DFT results

DFT-PBEsol gives In3PBi2 (P3m1) (remark: doubtful; metallic, and in good metals electrons carry most of the heat; the lattice part leaves out scattering by electrons, so may be too high) a mean lattice thermal conductivity at 300 K of 1.564 W/(m K), a lattice thermal conductivity across the c axis at 300 K of 1.688 W/(m K), a lattice thermal conductivity along the c axis at 300 K of 1.317 W/(m K) and a mean lattice thermal conductivity at 300 K with a single isotope of each element of 1.565 W/(m K). PET-OMAD-S+D3(BJ) (machine-learned potential) predicts that copper indium diselenide (P-4m2, #115) (-3% isotropic strain within the (001) plane) has a mean lattice thermal conductivity at 300 K of 4.178 W/(m K), a lattice thermal conductivity across the c axis at 300 K of 4.322 W/(m K), a lattice thermal conductivity along the c axis at 300 K of 3.891 W/(m K) and a mean lattice thermal conductivity at 300 K with a single isotope of each element of 4.215 W/(m K). As measured, unstrained CuInSe2 (I-42d) has a thermal conductivity of 0.086 W/(cm K) (273 K). PET-OMAD-S (machine-learned potential) predicts that anatase (titanium dioxide) has a mean lattice thermal conductivity at 300 K of 8.259 W/(m K), a lattice thermal conductivity across the c axis at 300 K of 9.884 W/(m K), a lattice thermal conductivity along the c axis at 300 K of 5.008 W/(m K) and a mean lattice thermal conductivity at 300 K with a single isotope of each element of 8.279 W/(m K). As measured, TiO2 (I41/amd) has a thermal conductivity of 13.9 W/(m K) (film, 345 nm, in the basal plane, 295 K, beam-offset time-domain thermoreflectance) and a thermal conductivity of 4.3 W/(m K) (film, 345 nm, along c, 295 K, time-domain thermoreflectance). As measured, TiO2 (anatase, I41/amd) has a thermal conductivity of 5.7 W/(m K) (300 nm polycrystalline sputtered film, through-thickness, electrical conductivity below 3 S/m, pulsed light heating thermoreflectance). DFT-r2SCAN predicts that ordered Mg0.4Zn0.6O (I4/mmm, #139) (+1% isotropic strain within the (001) plane) has a mean lattice thermal conductivity at 300 K of 11.86 W/(m K), a lattice thermal conductivity across the c axis at 300 K of 12.97 W/(m K) and a mean lattice thermal conductivity at 300 K with a single isotope of each element of 12.02 W/(m K). r2SCAN+D3(BJ) predicts that ε-indium monoselenide (at a pressure of 6 GPa) (remark: doubtful: two programs disagree under rev-vdW-DF2) has a mean lattice thermal conductivity at 300 K of 6.835 W/(m K), a lattice thermal conductivity across the c axis at 300 K of 7.699 W/(m K) and a mean lattice thermal conductivity at 300 K with a single isotope of each element of 6.955 W/(m K). As measured, InSe (R3m) at ambient pressure has a thermal conductivity of 8.5 W/(m K) (in the basal plane, 295 K, beam-offset time-domain thermoreflectance). As measured, InSe (γ, R3m) at ambient pressure has a thermal conductivity of 8.5 W/(m K) (in the basal plane). PET-OMat-S (machine-learned potential) predicts that GaAl5P6 (P-4m2, #115) (at a pressure of 3 GPa) has a mean lattice thermal conductivity at 300 K of 45.29 W/(m K), a lattice thermal conductivity across the c axis at 300 K of 50.66 W/(m K), a lattice thermal conductivity along the c axis at 300 K of 34.56 W/(m K) and a mean lattice thermal conductivity at 300 K with a single isotope of each element of 45.91 W/(m K). PET-MAD-S 1.6 (machine-learned potential) predicts that InGa2P3 (Pmm2) has a mean lattice thermal conductivity at 300 K of 38.68 W/(m K) and a mean lattice thermal conductivity at 300 K with a single isotope of each element of 39.93 W/(m K). DFT-PBEsol predicts that delafossite YCuO2 (R-3m) (+1.6% biaxial strain in the (0001) plane) (remark: doubtful) has a mean lattice thermal conductivity at 300 K of 16.44 W/(m K), a lattice thermal conductivity along the c axis at 300 K of 19.45 W/(m K) and a mean lattice thermal conductivity at 300 K with a single isotope of each element of 16.67 W/(m K). DFT-r2SCAN predicts that B2SbAs (P-4m2, #115) has a mean lattice thermal conductivity at 300 K of 295.1 W/(m K), a lattice thermal conductivity across the c axis at 300 K of 339.8 W/(m K), a lattice thermal conductivity along the c axis at 300 K of 205.9 W/(m K) and a mean lattice thermal conductivity at 300 K with a single isotope of each element of 403.4 W/(m K). PET-OMAD-S (machine-learned potential) gives CaCdC2N4 (R-3m, #166) (1/1 SL) a mean lattice thermal conductivity at 300 K of 3.652 W/(m K), a lattice thermal conductivity across the c axis at 300 K of 4.379 W/(m K), a lattice thermal conductivity along the c axis at 300 K of 2.198 W/(m K) and a mean lattice thermal conductivity at 300 K with a single isotope of each element of 3.674 W/(m K). DFT-r2SCAN predicts that BaMg2N2 (P-3m1, #164) has a mean lattice thermal conductivity at 300 K of 5.625 W/(m K), a lattice thermal conductivity across the c axis at 300 K of 6.612 W/(m K), a lattice thermal conductivity along the c axis at 300 K of 3.651 W/(m K) and a mean lattice thermal conductivity at 300 K with a single isotope of each element of 5.690 W/(m K). PET-OMAD-S (machine-learned potential) gives strontium disulfide (I4/mcm, #140) a mean lattice thermal conductivity at 300 K of 3.882 W/(m K), a lattice thermal conductivity across the c axis at 300 K of 3.937 W/(m K), a lattice thermal conductivity along the c axis at 300 K of 3.772 W/(m K) and a mean lattice thermal conductivity at 300 K with a single isotope of each element of 3.901 W/(m K).